| formula | space group | case | method | result | experiment |
|---|---|---|---|---|---|
| GaAlTe2 | P-6m2, No. 187 | - | PET-OMAD-S+D3(BJ) (machine-learned potential) | lowest zone-center optical phonon frequency (negative if imaginary) 21.34 cm^-1 | - |
| C14H10Cl4FeO2S7 | P-1, No. 2 | - | r2SCAN+D3(BJ) | lowest zone-center optical phonon frequency (negative if imaginary) 25.52 cm^-1 | - |
| SrTiIrAl | F-43m, No. 216 | - | N12 | lowest zone-center optical phonon frequency (negative if imaginary) 117.2 cm^-1; linear birefringence (e-ray index minus o-ray index) 0.000 | - |
| K3SbO4 | Imm2 | - | SevenNet-l3i5+D3(BJ) (machine-learned potential) | lowest zone-center optical phonon frequency (negative if imaginary) -111.4 cm^-1 | - |
| L12 PtCo3 | - | - | EAM (force field) | lowest zone-center optical phonon frequency (negative if imaginary) 150.4 cm^-1 | - |
| Co5Pt4Ni | Pmmm | - | LDA | lowest zone-center optical phonon frequency (negative if imaginary) 53.85 cm^-1 | - |
| PbSiO4 | F-43m, No. 216 | - | r2SCAN | lowest zone-center optical phonon frequency (negative if imaginary) -156.6 cm^-1 | - |
| Cd3MgS2Se2 | R-3m, No. 166 | - | MACE-MPA-0 (machine-learned potential) | lowest zone-center optical phonon frequency (negative if imaginary) 49.76 cm^-1 | - |
| PbVF6 | R-3m, No. 166 | - | SevenNet-l3i5 (machine-learned potential) | lowest zone-center optical phonon frequency (negative if imaginary) -39.95 cm^-1 | - |
| LaCoGa6 | P4/mmm, No. 123 | - | PBEsol | lowest zone-center optical phonon frequency (negative if imaginary) 70.20 cm^-1 | - |
| Ru7RhNi2 | P3m1, No. 156 | - | PET-OMat-S (machine-learned potential) | lowest zone-center optical phonon frequency (negative if imaginary) 47.32 cm^-1 | - |
| indium monobismuthide (InBi) | P4/nmm, No. 129 | +4.5% biaxial strain in the (100) plane, other dimensions held | r2SCAN | lowest zone-center optical phonon frequency (negative if imaginary) 30.73 cm^-1 | - |
| Tl2TeCl4I2 | I4/m, No. 87 | - | vdW-DF3-opt1 | lowest zone-center optical phonon frequency (negative if imaginary) 24.69 cm^-1 | - |
| AuInSTe | R3m, No. 160 | - | PET-OMat-S (machine-learned potential) | lowest zone-center optical phonon frequency (negative if imaginary) 22.56 cm^-1 | - |
| AuCd5Ga4 | R-3m | - | PET-MAD-S 1.6 (machine-learned potential) | lowest zone-center optical phonon frequency (negative if imaginary) 11.73 cm^-1 | - |
| Pd2CoSn4 | C2/m | - | MACE-MPA-0 (machine-learned potential) | lowest zone-center optical phonon frequency (negative if imaginary) 51.80 cm^-1 | - |
| Mn14FeGa | Amm2, No. 38 | - | SevenNet-0 (machine-learned potential) | lowest zone-center optical phonon frequency (negative if imaginary) 58.21 cm^-1 | - |
| magnesium orthogermanate (Mg2GeO4) | I-42d, No. 122 | - | PBEsol | lowest zone-center optical phonon frequency (negative if imaginary) 100.6 cm^-1; mean electronic dielectric constant ε∞ 3.034; n_avg (long-wavelength limit, mean over directions) 1.742; linear birefringence (e-ray index minus o-ray index) -0.015 | Mg2GeO4 (Fd-3m): refractive index = 1.769 (powder, at 589 nm, grain immersion in white light) |
| La3Cu2Ge4 | C2/m, No. 12 | - | MACE-MPA-0 (machine-learned potential) | lowest zone-center optical phonon frequency (negative if imaginary) 63.42 cm^-1 | - |
| PtPdHgIn | Pmmm, No. 47 | - | PET-OMAD-S (machine-learned potential) | lowest zone-center optical phonon frequency (negative if imaginary) 70.59 cm^-1 | - |
| CaLi4Sb2 | R-3m, No. 166 | - | SevenNet-0 (machine-learned potential) | lowest zone-center optical phonon frequency (negative if imaginary) 55.52 cm^-1 | - |
| Ta4TiFe | C2/m | - | SevenNet-0 (machine-learned potential) | lowest zone-center optical phonon frequency (negative if imaginary) 65.77 cm^-1 | - |
| tetragonal CHN | - | at 1 GPa | rVV10 | lowest zone-center optical phonon frequency (negative if imaginary) 244.0 cm^-1 | - |
| MgTaPt2 | Fm-3m, No. 225 | - | r2SCAN | lowest zone-center optical phonon frequency (negative if imaginary) 13.72 cm^-1 | - |